formula, space group, case, functional, remark, result, experimental value
V5B2Si, I4/mcm, "Nb at the vanadium position (14-fold site), 10% Nb", vdW-DF2, -, density of states within about 0.4 eV of the Fermi energy 0.528 states/eV per atom, -
Cs4HfZrBr12, R-3m, -, PET-OMat-S+D3(BJ) (machine-learned potential), -, formation energy per atom -2.0 eV/atom, -
Li2TaNbO6, R3, "neutral Nb on the Ta site, 40-atom cell, from the pure elements", GGA-PBE, doubtful: it includes the strain energy of another functional's geometry, energy of formation 0.3 eV, -
Ca4Zr4S7O5, P1, -, GGA-PBE, -, formation energy per atom -2.3 eV/atom, -
BaSr3, Fm-3m, -, r²SCAN, -, bulk modulus 11 GPa, -
NaBi, P4/mmm, "(110)-oriented surface, 9.6 Å film", GGA-PBEsol, -, specific surface energy 0.3 J/m^2, -
MgCd2Zn2Te5, Imm2, "As at the Te position (site 5 of 5), 10% As", GGA-PBEsol, -, calculated maximum gap around the Fermi energy 0.943 eV; calculated HOMO-LUMO energy gap ΔEHL 0.000 eV, -
Ga3PAs2, P3m1, "(11-20)-oriented surface, 3.9 Å film", LDA, -, specific surface energy 0.7 J/m^2, -
ScAlN2, P4/mmm, -, revTPSS, doubtful: it includes the strain energy of another functional's geometry, enthalpy of mixing ΔH_mix from the Fm-3m end members ScN and AlN 208.3 meV atom⁻¹, -
CoB, Pnma, "(100)-oriented surface, 10.2 Å film", GGA-PBE, doubtful: it includes the strain energy of another functional's geometry, specific surface energy 3.0 J/m^2, -
C40 NbSi2, P6222, "(0001) surface, 6.6 Å film", GGA-PBE, -, work function Φ 4.2 eV, NbSi2 (P6222): work function = 4.19 eV (298 K)
Nb2W3C2N3, P-6m2, "B at the C position, 1 in 8", GGA-PBE, -, density of states within about 0.4 eV of the Fermi energy 0.291 states/eV per atom, -
InGaTe2, R-3m, "(11-20)-oriented surface, 4.3 Å film", r²SCAN, doubtful: it includes the strain energy of another functional's geometry, specific surface energy 0.2 J/m^2, -
ZnSiCS, -, "thin film exposing the (11-20) face, about 8 Å thick (on the ordered crystal's own axes), with Te for the outermost S", GGA-PBE, -, CBM depth below vacuum 3.8 eV, -
Fe6AlAsN2, I-42m, -, GGA-PBEsol, -, density of states within about 0.4 eV of the Fermi energy 0.856 states/eV per atom; electron spin polarization in an energy window around EF 0.41 %; max. atomic spin moment ms 1.575 Bohr magnetons, -
Ga3AsSb2, Imm2, "(100)-oriented surface, 6.3 Å film", WC, -, work function Φ 4.7 eV, -
orthorhombic Sr2Ge, Pnma, "(110) surface, 8.8 Å film", MACE-MPA-0+D3(BJ) (machine-learned potential), -, specific surface energy 0.7 J/m^2, -
Fe3PtNi8, Pmmm, -, MACE-MPA-0 (machine-learned potential), -, formation energy per atom -0.1 eV/atom, -
tetragonal SnP, -, -, r²SCAN+D3(BJ), doubtful: it includes the strain energy of another functional's geometry, formation energy per atom -0.1 eV/atom, -
Ba3B6Ge2O16, P-1, -, GGA-PBE, -, average volume per atom 13 Å^3/atom, "volume = 11.74 Å³/atom (293 K, diffraction)"
GaAl4P5, I-4, "(100) surface, 17.4 Å film", GGA-PBE, -, specific surface energy 1.5 J/m^2, -
Pb2Si3Ge5, C2, -, GGA-PBEsol, -, crystal density 5.800 g/cm^3; mean nearest-neighbour distance 2.465 Å; lattice parameter along the a axis 12.95 Å; lattice parameter b 5.838 Å; cell parameter along the c axis 9.159 Å; lattice angle β of the conventional cell 134.6 degrees, -
W2MoS3Se3, Cm, "ultrathin sheet, 2 layers", PBE+D3(BJ), -, mean nearest-neighbour distance 2.444 Å; thickness excluding van der Waals radii 9.688 Å; average interlayer spacing 6.250 Å, -
A15 Cr3Si, -, "Zn at the Si position, 25% Zn", SCAN, -, density of states within about 0.4 eV of the Fermi energy 0.644 states/eV per atom, -
WSeTe, -, sheet, r²SCAN, doubtful, CBM depth below vacuum 4.1 eV, -
SnSb, I-4m2, "(100)-oriented surface, 9.1 Å film", PET-OMat-S (machine-learned potential), -, specific surface energy 0.3 J/m^2, -
alpha-SnO, P4/nmm, -, r²SCAN, doubtful: it includes the strain energy of another functional's geometry, formation energy per atom -1.4 eV/atom, formation enthalpy = -285.8 kJ/mol (romarchite)
CsCl-type NiAl, -, "(110)-oriented surface, 4.1 Å film", GGA-PBE, -, work function Φ 4.8 eV, "work function = 4.8 eV (single crystal, (110) face)"
TiTaN, Cmmm, "(100) surface, 7.0 Å film", GGA-PBE, -, work function Φ 3.5 eV, -
BiSbTe3, R3m, "ultrathin sheet, 3 layers", PBE+D3(BJ), -, cleavage energy 0.5 J/m^2, -
MgLiNiIn, I-4m2, -, GGA-PBE, -, density of states within about 0.4 eV of the Fermi energy 0.414 states/eV per atom; enthalpy of mixing ΔH_mix from the Fm-3m end members MgNi2In and MgLi2In -40.80 meV atom⁻¹, -
L10 IrV, -, "(110)-oriented surface, 9.6 Å film", MACE-MPA-0 (machine-learned potential), -, specific surface energy 2.9 J/m^2, -